DFT results

- orthorhombic Al2B4N3P3 (#21), neutral nitrogen vacancy defect (VN) (next to 2 B), cell size N_atoms = 48: HSEsol (remark: doubtful: the moment doesn't fit the electron count, so bands are partly filled on this k-mesh) calculated widest band gap in the vicinity of the Fermi level 1.050 eV, calculated energy gap between occupied and unoccupied states 0.000 eV, net magnetic moment of the simulation cell (spin only) 0.745 Bohr magnetons, highest spin magnetic moment among all atomic sites 0.111 Bohr magnetons
- RuCd2C6N6 (P-31m), As substituting for N, 5.56% As: GW (G₀W₀@HSE06) calculated widest band gap in the vicinity of the Fermi level 4.163 eV, calculated energy gap between occupied and unoccupied states 4.163 eV
- stannite Cu2CdSiTe4, zinc-on-copper substitution (ZnCu), substituted fraction x = 1/8: HSE06 calculated widest band gap in the vicinity of the Fermi level 1.076 eV, calculated energy gap between occupied and unoccupied states 0.000 eV
- W3Mo2S5Se5 (Cm), neutral S vacancy (site 1 of 5), 30-atom cell: MGGAC calculated widest band gap in the vicinity of the Fermi level 0.730 eV, calculated energy gap between occupied and unoccupied states 0.730 eV
- rhombohedral In3GaAl3N7 (#160), neutral indium vacancy defect (VIn) (site 2 of 3), cell size N_atoms = 42: HSE06 calculated widest band gap in the vicinity of the Fermi level 0.482 eV, calculated energy gap between occupied and unoccupied states 0.482 eV, net magnetic moment of the simulation cell (spin only) 3 Bohr magnetons, highest spin magnetic moment among all atomic sites 0.673 Bohr magnetons
- In2Ga3PAs4 (Cm): M05 calculated widest band gap in the vicinity of the Fermi level 1.695 eV, calculated energy gap between occupied and unoccupied states 1.695 eV
- HfZr3S6Se2 (P1): vdW-DF-C09 calculated widest band gap in the vicinity of the Fermi level 0.462 eV, calculated energy gap between occupied and unoccupied states 0.462 eV
- monoclinic Ga3Al5PAs7 (#6), cadmium-on-aluminum substitution (CdAl) (site 2 of 5), Cd doping level: 10%: PBEsol calculated widest band gap in the vicinity of the Fermi level 1.212 eV, calculated energy gap between occupied and unoccupied states 0.000 eV
- Zn4SSe2Te (R3m): DD-r2SCANH calculated widest band gap in the vicinity of the Fermi level 1.760 eV, calculated energy gap between occupied and unoccupied states 1.760 eV
- CaGeO3 perovskite (#62): AM05 calculated widest band gap in the vicinity of the Fermi level 2.371 eV, calculated energy gap between occupied and unoccupied states 2.371 eV
- monoclinic KCu3Se2 (#12), nickel-on-copper substitution (NiCu) (9-fold site), substituted fraction x = 1/18: HISS calculated widest band gap in the vicinity of the Fermi level 1.427 eV, calculated energy gap between occupied and unoccupied states 1.427 eV, net magnetic moment of the simulation cell (spin only) 1 Bohr magnetons, highest spin magnetic moment among all atomic sites 0.919 Bohr magnetons
- NaMgCuF6 (P312), neutral H interstitial, 27-atom cell: HSE06 calculated widest band gap in the vicinity of the Fermi level 3.325 eV, calculated energy gap between occupied and unoccupied states 0.102 eV, net magnetic moment of the simulation cell (spin only) 5 Bohr magnetons, highest spin magnetic moment among all atomic sites 1.299 Bohr magnetons
- CuGa3As2Se2 (P-4m2): r2SCAN calculated widest band gap in the vicinity of the Fermi level 0.297 eV, calculated energy gap between occupied and unoccupied states 0.297 eV
- SbGaS2Te (Cc), I substituting for Te, 1 in 6: HSE06 (remark: doubtful) calculated widest band gap in the vicinity of the Fermi level 0.953 eV
- tetragonal Rb2N3I (#127), selenium-on-iodine substitution (SeI), substituted fraction x = 1/8: HSE06 calculated widest band gap in the vicinity of the Fermi level 2.944 eV, calculated energy gap between occupied and unoccupied states 1.598 eV, net magnetic moment of the simulation cell (spin only) 1 Bohr magnetons
- lacroixite (NaAlPO4F), neutral fluorine vacancy defect (VF), cell size N_atoms = 48: r2SCAN calculated widest band gap in the vicinity of the Fermi level 2.749 eV, calculated energy gap between occupied and unoccupied states 1.883 eV
- ferroelectric LiTaO3, aluminum-on-tantalum substitution (AlTa), substituted fraction x = 1/8: DD-RSH-CAM (remark: doubtful) calculated widest band gap in the vicinity of the Fermi level 2.406 eV [experiment: undoped LiTaO3 (R3c): band gap = 4.7 eV]
- orthorhombic Ga5Al2N7 (#44), oxygen-on-nitrogen substitution (ON) (site 2 of 4), O doping level: 14.3%: r2SCAN calculated widest band gap in the vicinity of the Fermi level 1.709 eV, calculated energy gap between occupied and unoccupied states 0.000 eV
- orthorhombic Zn6SSe5 (#25), tellurium-on-selenium substitution (TeSe) (site 2 of 3), substituted fraction x = 1/10: B1WC calculated widest band gap in the vicinity of the Fermi level 2.217 eV, calculated energy gap between occupied and unoccupied states 2.217 eV
- Li2InAlSe4 (I-42m), neutral Al-on-Li antisite, 40-atom cell: HSE06 calculated widest band gap in the vicinity of the Fermi level 2.265 eV, calculated energy gap between occupied and unoccupied states 0.000 eV
- cubic PoO2 (#225), tellurium-on-polonium substitution (TePo), substituted fraction x = 1/16: r2SCAN0 calculated widest band gap in the vicinity of the Fermi level 3.231 eV, calculated energy gap between occupied and unoccupied states 3.231 eV
- Cd5S4Se (Cm), neutral Cd vacancy (site 5 of 5), 30-atom cell: PBEsol+D3(BJ) (remark: doubtful: the moment doesn't fit the electron count, so bands are partly filled on this k-mesh) calculated widest band gap in the vicinity of the Fermi level 0.738 eV, calculated energy gap between occupied and unoccupied states 0.000 eV
- β-Ga2Se3 (Cc), C substituting for Ga (site 2 of 2), 1 in 12: CAM-B3LYP calculated widest band gap in the vicinity of the Fermi level 4.332 eV, calculated energy gap between occupied and unoccupied states 4.332 eV, net magnetic moment of the simulation cell (spin only) 1 Bohr magnetons, highest spin magnetic moment among all atomic sites 0.532 Bohr magnetons [experiment: undoped Ga2Se3 (β, Cc): band gap = 2.04 eV (77 K, indirect, electroabsorption)]
- trigonal NiRe2O8 (#164), tungsten-on-rhenium substitution (WRe), substituted fraction x = 1/6: r2SCAN calculated widest band gap in the vicinity of the Fermi level 2.466 eV, calculated energy gap between occupied and unoccupied states 0.149 eV
- CdZnO2 (Cm), Ga substituting for Cd (site 4 of 4), 1 in 8: HSE06 calculated widest band gap in the vicinity of the Fermi level 1.152 eV, calculated energy gap between occupied and unoccupied states 0.000 eV
- kesterite Cu2ZnGeTe4, cadmium-on-copper substitution (CdCu) (site 2 of 2), Cd doping level: 25%: MS2 calculated widest band gap in the vicinity of the Fermi level 0.321 eV, calculated energy gap between occupied and unoccupied states 0.000 eV
- orthorhombic MgAl2O4 (#63), silver-on-aluminum substitution (AgAl), substituted fraction x = 1/12: DD-RSH-CAM calculated widest band gap in the vicinity of the Fermi level 4.251 eV, calculated energy gap between occupied and unoccupied states 3.659 eV
- orthorhombic ordered Sc0.875In0.125N (#47), silicon-on-nitrogen substitution (SiN) (site 2 of 5), substituted fraction x = 1/16: HSE06 (remark: doubtful) calculated widest band gap in the vicinity of the Fermi level 0.380 eV, net magnetic moment of the simulation cell (spin only) 0.003 Bohr magnetons, highest spin magnetic moment among all atomic sites 0.004 Bohr magnetons
- monoclinic Ag2In2GeSe6 (#9), aluminum-on-germanium substitution (AlGe), substituted fraction x = 1/4: HSE06 calculated widest band gap in the vicinity of the Fermi level 1.312 eV, calculated energy gap between occupied and unoccupied states 0.000 eV [experiment: undoped Ag2In2GeSe6 (Cc): optical gap = 1.59 eV (single crystal, 200 K)]
- delafossite CuInO2 (R-3m): DD-r2SCANH calculated widest band gap in the vicinity of the Fermi level 2.275 eV, calculated energy gap between occupied and unoccupied states 2.275 eV
- MgB7 (Imma), Ba substituting for Mg (12-fold site), 1 in 4: HISS+SOC (remark: doubtful: the k-points may have missed a band edge, or a crossing of bands) calculated widest band gap in the vicinity of the Fermi level 0.228 eV, calculated energy gap between occupied and unoccupied states 0.228 eV [experiment: undoped MgB7 (Imma): band gap = 1.9 eV (single crystal, UV-vis spectroscopy)]
- tetragonal Zr3Pt4Sb4 (#121), neutral zirconium vacancy defect (VZr) (site 1 of 2), cell size N_atoms = 33: HSE06 calculated widest band gap in the vicinity of the Fermi level 0.600 eV, calculated energy gap between occupied and unoccupied states 0.000 eV